Simulation summary

crystal, space group, case, experiment, theory, remark, result
tetragonal GeMn2Rh, No. 123, -, -, HSE03, -, density of states within about 0.2 eV of the Fermi energy 0.476 states/eV per atom; spin polarization near EF 9.08 %; highest spin magnetic moment among all atomic sites 4.227 Bohr magnetons
GaSc2BP4, Pm, -, -, DFT-r2SCAN, -, density of states within about 0.2 eV of the Fermi energy 0.173 states/eV per atom
tetragonal Ag2YZn2, No. 139, +2.4% biaxial strain in the (110) plane, -, DFT-HSE06, -, density of states within about 0.2 eV of the Fermi energy 0.456 states/eV per atom; E_strain 9.646 meV per atom; direction-averaged in-plane stress σip (positive for tension) 3.020 GPa
monoclinic AlAs2In3N2, No. 8, on the lattice of Ga3AlN2As2, -, DFT-PBEsol, -, density of states within about 0.2 eV of the Fermi energy 0.282 states/eV per atom
tetragonal IrTi, -, -, -, r²SCAN+SOC, -, "density of states within about 0.2 eV of the Fermi energy 0.896 states/eV per atom; average Fermi velocity 4.437 10⁵ m/s; direction-averaged Drude plasma frequency 6.127 eV; ħω_p,ab 5.615 eV; free-carrier plasma energy in the c direction 7.040 eV; ρ × λ (directional average) 6.795 10⁻¹⁶ Ω m²"
tetragonal AgCu2I4, No. 111, +1.2% biaxial strain in the (001) plane, -, r²SCAN+SOC, "doubtful: the average over energy may be far from the value at the Fermi level itself, and can even change the other way", density of states within about 0.2 eV of the Fermi energy 0.686 states/eV per atom
CeCoSi2, Cmcm, -, -, DFT-PBEsol, -, density of states within about 0.2 eV of the Fermi energy 1.304 states/eV per atom; spin polarization near EF 13.20 %; highest spin magnetic moment among all atomic sites 0.491 Bohr magnetons
MnGaSi, I4/mmm, -, -, optB86b-vdW, -, density of states within about 0.2 eV of the Fermi energy 0.650 states/eV per atom
orthorhombic Ba2IrO3, No. 71, -, -, DFT-r2SCAN, -, density of states within about 0.2 eV of the Fermi energy 0.269 states/eV per atom
tetragonal Cd4S5Sn, No. 139, -, -, rev-vdW-DF2, -, density of states within about 0.2 eV of the Fermi energy 0.113 states/eV per atom
tetragonal Ag2CuPd, No. 139, -, -, DFT-r2SCAN, -, density of states within about 0.2 eV of the Fermi energy 0.284 states/eV per atom
cubic AlCu2Ru, No. 216, -, -, DFT-r2SCAN, -, density of states within about 0.2 eV of the Fermi energy 0.361 states/eV per atom; average Fermi velocity 5.132 10⁵ m/s
L12 GeNi3, -, -4.5% biaxial strain in the (111) plane, -, rVV10, "doubtful: the average over energy may be far from the value at the Fermi level itself, and can even change the other way", density of states within about 0.2 eV of the Fermi energy 0.568 states/eV per atom
tetragonal AuTi, No. 123, -, -, N12, -, "density of states within about 0.2 eV of the Fermi energy 1.262 states/eV per atom; average Fermi velocity 4.073 10⁵ m/s; direction-averaged Drude plasma frequency 6.411 eV; ħω_p,ab 6.767 eV; free-carrier plasma energy in the c direction 5.632 eV; ρ × λ (directional average) 5.643 10⁻¹⁶ Ω m²"
hexagonal Ni5Ta, No. 189, -, -, HISS, -, density of states within about 0.2 eV of the Fermi energy 0.486 states/eV per atom
TaZrMn4, F-43m, on the lattice of HfZrMn4, -, DFT-HSE06, -, density of states within about 0.2 eV of the Fermi energy 0.335 states/eV per atom; spin polarization near EF 42.93 %; highest spin magnetic moment among all atomic sites 3.865 Bohr magnetons
tetragonal MgTaZn, No. 129, -, -, DFT (LDA), -, density of states within about 0.2 eV of the Fermi energy 0.519 states/eV per atom
tetragonal MgNb2Si2, No. 127, -, -, BLYP, -, density of states within about 0.2 eV of the Fermi energy 0.715 states/eV per atom
orthorhombic PtSi, Pnma, +1.5% biaxial strain in the (100) plane, -, optB86b-vdW, -, density of states within about 0.2 eV of the Fermi energy 0.243 states/eV per atom
orthorhombic Fe3Ga, No. 71, +2% uniaxial strain along [010], unstrained Fe3Ga (Fm-3m): ordered moment = 1.7 μB (for Fe), DFT-r2SCAN, -, density of states within about 0.2 eV of the Fermi energy 0.467 states/eV per atom; average Fermi velocity 4.767 10⁵ m/s; spin polarization near EF -32.59 %; highest spin magnetic moment among all atomic sites 2.737 Bohr magnetons; E_strain 2.793 meV per atom; uniaxial stress σ (positive in tension) 3.741 GPa
tetragonal CaPd2Zr, No. 123, -, -, MS0, -, density of states within about 0.2 eV of the Fermi energy 0.595 states/eV per atom
monoclinic IrMo4Nb2Pt, No. 6, -, -, DFT-HSE06, -, density of states within about 0.2 eV of the Fermi energy 0.760 states/eV per atom
WMnFeAl, F-43m, -, -, BEEF-vdW, -, density of states within about 0.2 eV of the Fermi energy 0.215 states/eV per atom; average Fermi velocity 2.132 10⁵ m/s; modulus of rigidity (Hill average) 144.1 GPa; modulus of elasticity (Hill average) 361.0 GPa; stiffness matrix element C11 427.2 GPa; stiffness matrix element C12 151.2 GPa
tetragonal MoNbTiZn, No. 99, -, -, r²SCAN+rVV10, -, density of states within about 0.2 eV of the Fermi energy 0.817 states/eV per atom; average Fermi velocity 2.926 10⁵ m/s